At the MS2 level, Be₂LuN₂Cl (P6̄m2) shows a mean atomic volume of 11.2 Å³/atom.
According to MACE-MPA-0+D3(BJ) (machine-learned potential), CaTaVO₆ (F4̄3m) has a mean atomic volume of 12.7 Å³/atom.
According to DFT-PBE, Nb₄CoP (P4/mcc) has a mean atomic volume of 15.7 Å³/atom. In experiments on it, the volume is 15.58 Å³/atom (diffraction).
According to DFT (LDA), Pd (Fm3̄m) has a mean atomic volume of 14.2 Å³/atom. Experimentally, it has a volume of 14.71 Å³/atom (diffraction).
According to DFT-PBE, CsKTeCl6 (F-43m) (-2% uniaxial strain along [110]) has a mean atomic volume of 32.4 Å³/atom.
According to PET-OMAD-S (machine-learned potential), ordered In₀.₅Ga₀.₂₅Al₀.₂₅N (I4̄) has a mean atomic volume of 13.0 Å³/atom.
At the DFT-PBE level, AuSn₃ (Pm3̄m) shows a mean atomic volume of 25.1 Å³/atom.
At the DFT-PBE level, ordered Sn₀.₂Ge₀.₁Si₀.₇ (Cm) ((010) biaxial strain, ε = -2%) shows a mean atomic volume of 22.7 Å³/atom.
At the DFT-PBE level, Te₂SeO₉ (P3̄m1) (under 4 GPa pressure) shows a mean atomic volume of 13.2 Å³/atom.
At the DFT-PBEsol level, CoFe₂O₄ (Fd3̄m) ((001) biaxial strain, ε = -3%) shows a mean atomic volume of 9.1 Å³/atom.
At the DFT (LDA) level, wurtzite AlN (P6₃mc) shows a mean atomic volume of 10.1 Å³/atom. Measurements on it find a volume of 10.43 Å³/atom (diffraction).
According to DFT-PBE, CdB₂ZrO₆ (R3̄) has a mean atomic volume of 11.3 Å³/atom.
At the DFT-PBEsol level, chalcopyrite CuInSe2 (I-42d) (-3% uniaxial strain along [001]) shows a mean atomic volume of 24.0 Å³/atom. When unstrained CuInSe2 (I-42d) is measured, the volume is 24.30 Å³/atom (293 K, diffraction).
At the DFT-PBE level, ordered InGa₀.₅Al₀.₅Se₃ (P6̄m2) shows a mean atomic volume of 25.5 Å³/atom.
According to DFT (LDA), LaCu₂ (P6/mmm) has a mean atomic volume of 19.2 Å³/atom. In the lab, it shows a volume of 20.81 Å³/atom (diffraction).
At the PET-OMAD-S (machine-learned potential) level, Ag₂CoAl (P4/mmm) (under 6 GPa pressure) shows a mean atomic volume of 13.6 Å³/atom.